monoclinic As1 Ga4 N2 P1 in Pm, no. 6, +2.4% (010) biaxial strain
functional: PBEsol
atomic volume: 16.5 A^3/atom

wurtzite indium antimonide in P6₃mc, no. 186
functional: PBE
atomic volume: 36.1 A^3/atom
experiment: InSb (F-43m): volume = 33.98 Å³/atom (diffraction)

tetragonal Al2 Ba1 Hf1 O6 in P4/mmm, no. 123
functional: revTPSS
atomic volume: 10.4 A^3/atom

orthorhombic Hg2 Te3 Zn1 in Imm2, no. 44, -0.75% axial strain in the [100] direction
functional: Stillinger-Weber (force field)
atomic volume: 31.7 A^3/atom

trigonal Al3 Ga2 In1 N6 in P3m1, no. 156, -2.4% (112̄0) biaxial strain
functional: MACE-MPA-0 (machine-learned potential)
atomic volume: 11.4 A^3/atom

zinc blende Sn₀.₅Ge₀.₅
functional: PBE
atomic volume: 30.6 A^3/atom

rhombohedral Ag2 Ge2 O3 in R3̄m, no. 166, under 1.5 GPa
functional: PBEsol
atomic volume: 14.0 A^3/atom

BaSrZrSnO6 in Pmmm
functional: MACE-MPA-0 (machine-learned potential)
atomic volume: 14.7 A^3/atom